First-principles data

formula; symmetry; case; method; remark; result; experiment
cubic perovskite RbZnF3; Pm-3m; +2% biaxial strain in the (110) plane, other dimensions held; r2SCAN meta-GGA; doubtful; orientationally averaged effective hole mass (harmonic average) 1.270 m0; -
SrPbP; P-6m2; -; MACE-MPA-0 (machine-learned potential); -; ΔE_f -0.42 eV atom⁻¹; -
Re3MoTe8; P-6m2; -; optB88-vdW; -; average DOS within approximately ±0.4 eV of the Fermi level 0.598 states/eV per atom; -
GeSiO4; P21; -0.75% biaxial strain in the (001) plane; DFT (PBE); -; orientationally averaged effective hole mass (harmonic average) 2.646 m0; -
BiSb3Se3Te3; -; sheet, +1% uniaxial strain in its plane, at right angles to a shortest lattice vector; DFT-LDA; doubtful; electron affinity χ 5.05 eV; -
FeGeSi; Ima2, orthorhombic; ferromagnetically ordered; r2SCAN meta-GGA; -; theoretical E_g 0.00 eV; -
BiFeBr; Pmn2₁, orthorhombic; -; DFT (PBE); -; net magnetic moment μ 0.73 μ_B/atom; -
tin(II) selenide; -; sheet; DFT (PBEsol); without LO-TO splitting; highest phonon wavenumber at q = 0 (without LO–TO splitting) 197 cm-1; -
InSn₅Cu₃Au₃; P3m1, trigonal; -; r2SCAN meta-GGA; -; "crystal density 9.974 g/cm³; average nearest-neighbor distance 2.669 Å; lattice parameter a 4.234 Å; cell length c 15.98 Å; ⟨d⟩ from the In site to its 6 NNs 2.736 Å"; -
NbTa₆C₇; Immm, orthorhombic; (001)-plane biaxial strain: +0.5%; r2SCAN meta-GGA; -; average volume per atom 11.2 Å³/atom; -
Cd₃SSe₂; I4̄m2, tetragonal; -; revPBE+D3(BJ); -; ΔE_f -0.56 eV atom⁻¹; -
Ta₂As₃P; Cm, monoclinic; [001] axis strained uniaxially by +2%; WC; -; theoretical E_g 0.00 eV; -
aluminium nitride; F4̄3m, cubic; [001] axis strained uniaxially by +1%; r2SCAN meta-GGA; without LO-TO splitting; highest phonon wavenumber at q = 0 (without LO–TO splitting) 664 cm-1; AlN (F-43m): highest zone-centre phonon = 646 cm⁻¹ (film, infrared spectroscopic ellipsometry)
BiInK₂I₆; Fm3̄m, cubic; -; DFT (PBE); doubtful: it includes the strain energy of another functional's geometry; ΔE_f -0.94 eV atom⁻¹; -
Ba₂ZnAsBi; Ima2, orthorhombic; [100] axis strained uniaxially by +2.4%; MACE-MPA-0 (machine-learned potential); -; "elastic strain energy 3.151 meV per atom; uniaxial stress σ (positive in tension) 1.180 GPa"; -
copper silver sulfide; Cmcm, orthorhombic; [100] axis strained uniaxially by +1.2%; HSEsol; -; theoretical direct gap E_g,dir 1.218 eV; unstrained AgCuS (room-temperature orthorhombic (beta), Cmc21): band gap = 0.9 eV (optical diffuse reflectance)
InCo₄P₁₀; R3m, rhombohedral; -; DFT (PBE); -; average volume per atom 16.3 Å³/atom; -
WVO4; Cmmm; -; PET-OMat-S (machine-learned potential); doubtful: it relaxed to a cell whose proportions differ from the given one's by over 8%; "G_H 81.42 GPa; Young's modulus (Voigt–Reuss–Hill average) 216.4 GPa; Poisson's ratio (Voigt–Reuss–Hill average) 0.329; longitudinal wave speed c_L in a polycrystal 6.654 km/s; isotropic aggregate V_S 3.361 km/s; elastic Debye temperature θ_D 497.4 K"; -
HfGeO4; P-4m2; -; LDA+U; doubtful; orientationally averaged effective hole mass (harmonic average) 1.545 m0; -
HgCdSSe; P3m1, trigonal; -; PET-OMAD-S (machine-learned potential); -; "G_H 13.66 GPa; Young's modulus (Voigt–Reuss–Hill average) 37.78 GPa; elastic modulus C11 73.09 GPa; elastic modulus C12 48.09 GPa; elastic modulus C13 39.17 GPa; elastic modulus C33 86.31 GPa"; -
MnFe2Si; R-3m; -3% biaxial strain in the (11-20) plane, other dimensions held; DFT (PBE); doubtful; "average nearest-neighbor distance 2.334 Å; minimum distance from Fe to its nearest neighbors 2.334 Å; longest center-to-vertex distance in the Fe coordination polyhedron 2.778 Å"; -
cubic cesium lead trifluoride; -; [111] axis strained uniaxially by -0.5%; DFT-LDA; -; average volume per atom 21.0 Å³/atom; unstrained CsPbF3 (Pm-3m): volume = 21.77 Å³/atom (diffraction)
ZnFeTe₂; R3m, rhombohedral; -; r²SCAN+rVV10; not the ground state; net magnetic moment μ 0.97 μ_B/atom; -
InAuB2C2; P-3m1; -; rev-vdW-DF2; -; average volume per atom 11.6 Å³/atom; -